SrRuSi2 (P21/m)
functional: PBEsol
lowest optical-branch frequency at the BZ center (negative for an imaginary mode): 100.3 cm-1

MgTi5N6 (C2/m), W_{Ti} center (site 3 of 3), 1-in-15 replacement
functional: r2SCAN+SOC
remark: doubtful: it includes the strain energy of another functional's geometry
substitution energy E_sub: 3.50 eV

Ge3Se4(010) surface (C2/m), d_slab = 9.3 Å
functional: r2SCAN+SOC
remark: doubtful: it includes the strain energy of another functional's geometry
E_surf: 0.30 J m-2

stannite CZGeS, Si_{Zn} center, 1-in-4 replacement
functional: r2SCAN
remark: doubtful
net spin magnetic moment per cell: 0.389 Bohr magnetons
max. atomic spin moment ms: 0.036 Bohr magnetons

La2Cu3PtGe4 (P-4m2), neutral V_{La} center, 30-atom cell, chemical potentials of the pure elements
functional: PBEsol
ΔEf: 4.77 eV

1T-niobium(IV) sulfide
functional: BEEF-vdW
mean density of states in a window of roughly ±0.4 eV centred on EF: 0.544 states/eV per atom

Ca2Pt2In(100) surface (C2/c), d_slab = 19.3 Å
functional: BEEF-vdW
mean density of states in a window of roughly ±0.2 eV centred on EF: 0.443 states/eV per atom

MgLa2Zn3In4 (C222), Ge_{In} center (site 2 of 3), 1-in-12 replacement
functional: PBEsol
mean density of states in a window of roughly ±0.4 eV centred on EF: 0.348 states/eV per atom

RhTeBr (P21/m)
functional: r2SCAN+rVV10
remark: doubtful: it includes the strain energy of another functional's geometry
ΔHf: -0.59 eV per atom

Ba6CaMg(100) surface (I4/mmm), d_slab = 12.7 Å
functional: r2SCAN
electron work function: 2.39 eV

Ca3PdNi (P21/m), (010) surface, 4.2 Å film
functional: PBEsol
electron work function: 2.76 eV

SrAu2Sn2 (P21/m)
functional: HSE06
remark: doubtful: it includes the strain energy of another functional's geometry
ΔHf: -0.55 eV per atom

P4N6O(010) surface (Pnnm), d_slab = 3.4 Å
functional: PBEsol
electron affinity (EA): 5.18 eV

Rb9BaCu2Sb4 (P1), dopants on mutually distant sites
functional: HSE12
remark: doubtful: the moment doesn't fit the electron count, so bands are partly filled on this k-mesh
theoretical largest gap near EF: 0.684 eV
theoretical E_LUMO − E_HOMO: 0.000 eV
net spin magnetic moment per cell: 1.75 Bohr magnetons
max. atomic spin moment ms: 0.105 Bohr magnetons

Ag8In(100) surface (I4/mmm), d_slab = 17.3 Å
functional: HSE06
remark: doubtful: it includes the strain energy of another functional's geometry
E_surf: 0.88 J m-2

ThCr2Si2-type BaRu2As2 (I4/mmm), (101) surface, 11.8 Å film
functional: r2SCAN+rVV10
theoretical band gap: 0.00 eV
observed: bulk BaRu2As2 (I4/mmm): band gap 0 eV (metallic, no gap)